DFT results

We ran DFT (r2SCAN) on cubic Ba<sub>3</sub>RaO<sub>4</sub> [#217] and found that its volume is 21.8 Å³/atom.
We ran hybrid DFT (HSE06) on rock-salt europium(II) oxide and found that its volume is 16.8 Å³/atom. Experimentally, it has a volume of 17.01 Å³/atom (diffraction).
When tetragonal Sm<sub>2</sub>O<sub>2</sub>Te [#139] is calculated with DFT (r2SCAN), the volume is 20.5 Å³/atom. Experiment gives it a volume of 20.23 Å³/atom (diffraction).
We ran DFT (r2SCAN) on orthorhombic GaPdCa [#62] and found that its volume is 20.1 Å³/atom.
When cubic Mg<sub>4</sub>PrLa [#216] is calculated with DFT (r2SCAN), the volume is 27.8 Å³/atom.
When orthorhombic PaLiO<sub>3</sub> [#71] is calculated with r2SCAN+rVV10, the volume is 11.8 Å³/atom.
We ran DFT (r2SCAN) on Ti5Si3 [P63/mcm] and found that its volume is 15.3 Å³/atom. Measurements on Ti5Si3 (P63/mcm) find a volume of 15.57 Å³/atom (diffraction).
When rhombohedral Ag<sub>3</sub>TeI [#146] is calculated with r2SCAN+rVV10, the volume is 26.2 Å³/atom.
When tetragonal CuRaN [#131] is calculated with r2SCAN+rVV10, the volume is 20.5 Å³/atom.
We ran DFT (r2SCAN) on orthorhombic Rh<sub>2</sub>Sb [#62] and found that its volume is 16.1 Å³/atom. Experiment gives Rh2Sb (Pnma) a volume of 15.89 Å³/atom (diffraction).
When orthorhombic Cs3TaSe4 [Pnma, #62] is calculated with r2SCAN+rVV10, the volume is 38.8 Å³/atom.
We ran DFT (PBE) on LaAu [Pnma] and found that its volume is 27.9 Å³/atom.
We ran DFT (r2SCAN) on monoclinic CdLiKO<sub>2</sub> [#12] and found that its volume is 14.6 Å³/atom.
We ran DFT (r2SCAN) on rhombohedral Zn<sub>2</sub>Ba<sub>3</sub>Li<sub>3</sub>P<sub>2</sub> [#160] and found that its volume is 26.1 Å³/atom.
We ran DFT (r2SCAN) on trigonal Au<sub>2</sub>Ti<sub>2</sub>C [#164] and found that its volume is 14.7 Å³/atom.
When triclinic Pd<sub>4</sub>Nd<sub>8</sub>PbBa<sub>3</sub>O<sub>20</sub> [#1] is calculated with DFT (r2SCAN), the volume is 15.1 Å³/atom.
When monoclinic SiB<sub>2</sub>O<sub>5</sub> [#5] is calculated with DFT (r2SCAN), the volume is 14.2 Å³/atom.
When monoclinic NiNb<sub>3</sub>Si<sub>3</sub> [#12] is calculated with DFT (r2SCAN), the volume is 14.5 Å³/atom.
When orthorhombic potassium magnesium chloride is calculated with r2SCAN+rVV10, the volume is 23.4 Å³/atom.
When tetragonal Sn<sub>2</sub>CsI<sub>5</sub> [#140] is calculated with r2SCAN+rVV10, the volume is 40.5 Å³/atom.
We ran DFT (r2SCAN) on orthorhombic nickel digermanide [#64] and found that its volume is 14.8 Å³/atom.
When BaIr2Si2 [I4/mmm] is calculated with DFT (r2SCAN), the volume is 20.5 Å³/atom.
We ran r2SCAN+rVV10 on monoclinic DyNaCl<sub>4</sub> [#13] and found that its volume is 26.6 Å³/atom.
When monoclinic SnTeO<sub>5</sub> [#14] is calculated with r2SCAN+rVV10, the volume is 11.6 Å³/atom.
When Pb5Sn4Te10 [C2/m] is calculated with DFT (r2SCAN), the volume is 34.2 Å³/atom.
We ran r2SCAN+rVV10 on tetragonal IrThSi<sub>3</sub> [#107] and found that its volume is 17.6 Å³/atom.
We ran DFT (r2SCAN) on tetragonal SnCuMg [#129] and found that its volume is 19.3 Å³/atom. Measurements on SnCuMg (F-43m) find a volume of 20.09 Å³/atom (diffraction).
We ran vdW-DF3-opt2 on Cs2AgBiCl6 double perovskite [Fm-3m] and found that its volume is 30.9 Å³/atom. Experimentally, it has a volume of 31.43 Å³/atom (293 K, diffraction).
We ran rev-vdW-DF2 on monoclinic thorium tritelluride [#11] and found that its volume is 35.1 Å³/atom.
When rhombohedral CuBa<sub>2</sub>O<sub>2</sub>Cl [#166] is calculated with DFT (r2SCAN), the volume is 25.0 Å³/atom. Experiment gives CuBa2O2Cl (R-3m) a volume of 24.99 Å³/atom (diffraction).
We ran r2SCAN+rVV10 on trigonal thallium pyrovanadate [#164] and found that its volume is 17.7 Å³/atom. As measured, it has a volume of 18.17 Å³/atom (293 K, diffraction).
We ran DFT (PBE) on hexagonal AuCaSb [#194] and found that its volume is 26.2 Å³/atom. In the lab, it shows a volume of 23.85 Å³/atom (diffraction).